At the PBEsol level, CV$_{2}$ in P-3m1, #164 ((0001) biaxial strain, ε = +1.5%) shows a density of states within about 0.2 eV of the Fermi energy of 0.582 states/eV per atom, an average v$_{F}$ of 2.172 10⁵ m/s, a strain-induced change in total energy of 8.084 meV atom⁻¹ and a mean in-plane stress (negative in compression) of 7.832 GPa.
According to HSE06@PBE, GaB$_{3}$P$_{4}$ in P-43m, #215 has a theoretical band-gap energy of 1.2 eV.
According to HSE03, elpasolite CLLC (at a pressure of 1.5 GPa) has a theoretical minimum direct band gap of 6.084 eV.
According to rev-vdW-DF2, CoNiGeSi in Pmn2$_{1}$, #31 (uniaxial [100] strain of -0.75%) has a density of states within about 0.2 eV of the Fermi energy of 0.376 states/eV per atom.
At the HSE03 level, LiBiTi$_{2}$O$_{6}$ in Pmm2, #25 shows a theoretical band-gap energy of 3.9 eV.
At the WC level, InAlO$_{3}$ in R32, #155 (uniaxial ε_[1-100] = +2.25%, ε$_{⊥}$ = 0) shows a theoretical minimum direct band gap of 2.528 eV.
At the PBEsol level, CuPt-ordered InGaP2 in R3m (+1.5% uniaxial strain along [0001]) shows an electron band mass of 0.07 mₑ. Measurements on InGaP2 (partially ordered, R3m) find an electron mass of 0.08 m_e (film, from linear shift of interface free-electron to acceptor line in GaAs/InGaP2 heterostructure, magneto-photoluminescence).
At the PBE level, MgZn$_{5}$O$_{6}$ in P3m1, #156 ((0001) biaxial strain, ε = -1%) shows a lattice strain perpendicular to the (0001) planes of 0.939 %.
At the PBEsol level, MgCdSc$_{4}$Se$_{8}$ in F-43m, #216 shows a volume per atom of 25 Å^3/atom.
According to LDA, geikielite (MgTiO3) in R-3 (remark: doubtful) has an electron band mass of 3.56 mₑ.
At the HSE03 level, Ba$_{8}$Bi$_{4}$OH$_{2}$ in I4/mmm, #139 shows a theoretical minimum direct band gap of 0.874 eV.
According to revPBE, Sn2CGe in R3m has a volume per atom of 23 Å^3/atom.
At the PBEsol level, GaAl$_{2}$P$_{2}$As in Imm2, #44 shows an a of 3.916 angstrom, a cell length b of 3.917 angstrom, a cell parameter along the c axis of 16.56 angstrom, a mass per unit volume of 3.408 g cm⁻³ and an avg. NN distance r$_{NN}$ of 2.385 angstrom.
According to LDA (VWN), wurtzite magnesium telluride has an orientationally averaged effective hole mass (harmonic average) of 0.430 mₑ.
According to PBE, CuAu-ordered InGaSb$_{2}$ in P-4m2, #115 has a volume per atom of 33 Å^3/atom.
At the PET-OMat-S+D3(BJ) (machine-learned potential) level, HgTe in P3221 (-2% biaxial strain in the (0001) plane) (remark: without LO-TO splitting) shows a top zone-centre optical mode of 166 cm-1. In experiments on HgTe (zinc blende, F-43m), the highest zone-centre phonon is 116 cm⁻¹ (film, 1.5 K, resonant Raman scattering).